crystal	symmetry	case	theory	remark	theoretical least direct gap [eV]	observed
monoclinic ZnAs<sub>2</sub>	-	-	revPBE	-	0.27	band gap 0.98 eV (300 K, exciton line in transmission plus binding energy)
orthorhombic CsSc(SeO<sub>3</sub>)<sub>2</sub>	#62	r2SCAN-optimized structure	G₀W₀@HSE06	-	7.59	optical gap 5.2 eV (298 K, UV-vis diffuse reflectance)
monoclinic aluminum iodide AlI<sub>3</sub>	#14	-	r²SCAN+rVV10	-	3.47	-
CsCl-type CsAu	-	r2SCAN-optimized structure	HISS	-	1.76	-
KInSe2	C2/c	-	PBE0	-	3.16	KInSe2 (C2/c): optical gap 2.71 eV (at an unstated temperature, from a Tauc plot of absorption, on a film)
natrotantite (Na<sub>2</sub>Ta<sub>4</sub>O<sub>11</sub>)	-	-	r²SCAN+D4	-	4.14	smallest direct gap 4.5 eV (powder, UV-vis diffuse reflectance)
CsCl-type TlBr	Pm-3m	-	B3LYP	-	3.34	smallest direct gap 3.05 eV (optical)
double perovskite Ca<sub>3</sub>WO<sub>6</sub>	-	-	SCAN	-	3.87	-
orthorhombic strontium gallium sulfide SrGa<sub>2</sub>S<sub>4</sub>	#70	r2SCAN-optimized structure	DFT-HSE06	-	4.01	-
NaCl-type CaTe	-	-	HSE06, corrected for spin-orbit coupling	-	3.29	-
tetragonal spinel LiZnNbO<sub>4</sub>	#95	-	PBE0	-	5.54	-
rock-salt PbTe	Fm-3m	-	rVV10	-	0.77	smallest direct gap 0.32 eV (rocksalt, 300 K)
K3Ta2AsS11	Cc	on the r2SCAN structure	G₀W₀@PBE	-	3.19	optical gap 2.21 eV (powder, electronic absorption spectroscopy)
hexagonal perovskite Ba<sub>5</sub>Nb<sub>4</sub>O<sub>15</sub>	-	-	LAK	-	3.30	smallest direct gap 3.9 eV (powder, diffuse reflectance)
orthorhombic Sb<sub>2</sub>Se<sub>3</sub>	#62	based on the r²SCAN-rVV10 crystal structure	QSGW with the vertex	-	1.55	smallest direct gap 1.22 eV
chalcopyrite LiInTe<sub>2</sub>	-	based on the r²SCAN-rVV10 crystal structure	G₀W₀@PBE	-	2.49	band gap 1.5 eV (tetragonal, direct)
rutile NiF2	P42/mnm	-	DFT-r2SCAN	-	3.09	band gap 9.0 eV
orthorhombic CsSmGeSe<sub>4</sub>	#19	based on the r²SCAN-rVV10 crystal structure	DD-RSH-CAM	4f levels left out	3.26	band gap 2.2 eV
B1 NaCl	-	-	DFT-HSE06	-	6.44	band gap 8.6 eV (NaCl structure)
Zn2Mo3O8	P63mc	on the r2SCAN+U structure	CAM-B3LYP	-	6.06	smallest direct gap 1.9 eV (single crystal, photoelectrochemical photocurrent spectrum)
hexagonal K<sub>3</sub>SmGa<sub>3</sub>B<sub>12</sub>S<sub>12</sub>I	#182	-	HSE06, corrected for spin-orbit coupling	4f levels left out	3.41	optical gap 2.35 eV (diffuse reflectance)
monoclinic CsSbSe<sub>2</sub>	#14	-	r²SCAN+rVV10	-	1.79	-
orthorhombic Ba<sub>3</sub>Tb<sub>2</sub>P<sub>4</sub>S<sub>16</sub>	#60	-	PBE0	4f levels left out	4.18	-
β-K2SO4-type Ba<sub>2</sub>SiO<sub>4</sub>	-	r2SCAN-optimized structure	HSE06 with spin-orbit coupling	-	6.42	-